Calculated properties

formula & symmetry & system & method & remark & result & lab value \\
\hline
HfNiGe & F$\bar{4}$3m & (110) surface plane, film 12.3 angstroms in thickness & DFT (LDA) & doubtful: it includes the strain energy of another functional's geometry & surface energy 2.53 J/m2 & - \\
delafossite CuAlO$_{2}$ & R$\bar{3}$m & indium at the aluminum position, 1 of 13 replaced & hybrid DFT (HSE06) & - & calculated widest DOS gap near the Fermi level E$_{F}$ 3.309 eV; calculated energy separation between the highest filled and lowest empty states 3.309 eV & - \\
SrTcO$_{3}$ & C2/m & (100) surface plane, film 12.2 angstroms in thickness & DFT (r2SCAN) & - & ionization potential 3.60 eV & - \\
Fe$_{2}$Pd$_{3}$Au & P4/mmm & (110) surface plane, film 7.7 angstroms in thickness & DFT (LDA) & doubtful & spin polarization near the Fermi level -64.64 % & - \\
Ti4NbCN4 & R3m & neutral N vacancy (site 4 of 4), 40-atom cell & DFT (PBEsol) & - & electronic DOS in a window of about ±0.4 eV centered on the Fermi energy 0.391 states/eV per atom & - \\
Zr$_{2}$NiGeSi & C2/m & - & PET-OMat-S (machine-learned potential) & - & cell volume per atom 16.5 Å^3/atom & - \\
Co$_{6}$Cu & C2/m & (001) surface plane, film 14.7 angstroms in thickness & hybrid DFT (HSE06) & - & net magnetic moment μ 1.67 μB per atom & - \\
B$_{4}$As$_{3}$P & P6$_{3}$mc & - & WC & doubtful: it includes the strain energy of another functional's geometry & alloy formation enthalpy from the P63mc parent compounds BP and BAs 5.615 meV/atom & - \\
Co2Si & Pnma & Pt substituting for Co (site 1 of 2), 1 in 16 & GAM & doubtful: it includes the strain energy of another functional's geometry & substitution energy 0.27 eV & - \\
Sc$_{2}$HfInC & P4/mmm & neutral hafnium on the indium site, 30 atoms/cell & DFT (r2SCAN) & - & average outward displacement of the defect's nearest neighbors -0.033 Å; maximum host-atom displacement 0.082 Å & - \\
ceria (CeO$_{2}$) & - & (311) surface plane, film 9.8 angstroms in thickness & hybrid DFT (HSE06) & - & calculated minimum direct band gap 3.644 eV & bulk CeO2 (cubic fluorite, Fm-3m): smallest direct gap 3.27 eV (powder, UV-vis absorption) \\
Zr$_{5}$In$_{3}$ & Cmmm & - & PET-OMAD-S (machine-learned potential) & - & formation enthalpy -0.31 eV per atom & - \\